HSE06 run on PtCu2Al2 intermetallic (space group #8) finished: atomic volume = 13.5 Å³ per atom
OFR2 run on Ti2VBi intermetallic (space group #123) finished: atomic volume = 17.4 Å³ per atom
r2SCAN run on MgZn4Se3Te2 (space group R3m) finished: atomic volume = 25.9 Å³ per atom
LDA run on CdAs2PbO6 (space group #146) finished: atomic volume = 14.9 Å³ per atom
BLYP run on AuGeAs2 (space group #12) finished: atomic volume = 23.0 Å³ per atom
BEEF-vdW run on ZnAg2GeTe4 (space group #121) finished: atomic volume = 32.5 Å³ per atom
r2SCAN run on tin platinum selenide SnPtSe4 (space group #10) finished: atomic volume = 24.5 Å³ per atom
HSE06+D3(BJ) run on Pt3TeS5 (space group #8), +1.5% [010] uniaxial strain finished: atomic volume = 18.3 Å³ per atom
LDA run on zircon-type VBiO4 finished: atomic volume = 14.0 Å³ per atom [expt.: volume = 14.63 Å³/atom (diffraction)]
MACE-MPA-0 (machine-learned potential) run on MnCuAl intermetallic (space group #129) finished: atomic volume = 12.1 Å³ per atom
HSE06 run on Nb2Pd intermetallic (space group #69), biaxially strained by -0.5% in the (100) plane finished: atomic volume = 16.6 Å³ per atom
HSE06 run on CaAu2AgZn2 intermetallic (space group #164), biaxially strained by -3% in the (0001) plane finished: atomic volume = 19.4 Å³ per atom
LDA run on KBrI2 (space group P63/mmc) finished: atomic volume = 52.0 Å³ per atom
PBEsol run on Al5P2As3 (space group I-4m2), at 1.5 GPa finished: atomic volume = 21.5 Å³ per atom
HSE06 run on Hf2SiO (space group #194) finished: atomic volume = 14.5 Å³ per atom
PET-MAD-S 1.6 (machine-learned potential) run on gold vanadium selenide Au3VSe4 (space group #215) finished: atomic volume = 26.5 Å³ per atom
SevenNet-l3i5 (machine-learned potential) run on L21 GaMnRu2 (remark: not the ground state) finished: atomic volume = 13.5 Å³ per atom
r2SCAN run on Si4GeSn3 (space group #160), biaxially strained by +2% in the (0001) plane finished: atomic volume = 26.4 Å³ per atom
r2SCAN run on francium yttrium fluoride Fr3YF6 (space group #87) finished: atomic volume = 24.8 Å³ per atom
PET-OMat-S (machine-learned potential) run on NaGeCl3 (space group #161), biaxially strained by +2.25% in the (0001) plane finished: atomic volume = 32.7 Å³ per atom
HISS run on Ga2Se2Te (space group Immm) finished: atomic volume = 24.8 Å³ per atom [expt.: Ga2Se2Te (I41md): volume = 28.26 Å³/atom (diffraction)]
r2SCAN run on aluminum gallium nitride AlGa7N8 (space group #156) finished: atomic volume = 11.2 Å³ per atom
PET-OMAD-S+D3(BJ) (machine-learned potential) run on Li2HfI6 (space group R-3) finished: atomic volume = 29.8 Å³ per atom
r2SCAN run on Ti2NbPd intermetallic (space group #225) finished: atomic volume = 16.0 Å³ per atom
LDA run on cubic Laves phase Cr2Hf finished: atomic volume = 13.9 Å³ per atom
PBEsol run on magnesium mercury sulfide Mg2Hg5S7 (space group #160) finished: atomic volume = 24.5 Å³ per atom
HSE12 run on AlIn3SbAs3 (space group #38) finished: atomic volume = 28.3 Å³ per atom
Stillinger-Weber (force field) run on Hg3Cd2STe4 (space group #8) finished: atomic volume = 31.8 Å³ per atom
r2SCAN run on LaSH (space group #194) finished: atomic volume = 18.2 Å³ per atom
r2SCAN run on SrCaAuGa intermetallic (space group #160) finished: atomic volume = 32.7 Å³ per atom
PBEsol run on PbSi6C (space group P-42m) finished: atomic volume = 18.7 Å³ per atom
SevenNet-0+D3(BJ) (machine-learned potential) run on beryllium sulfide BeS (space group #164), biaxially strained by -2% in the (0001) plane finished: atomic volume = 15.4 Å³ per atom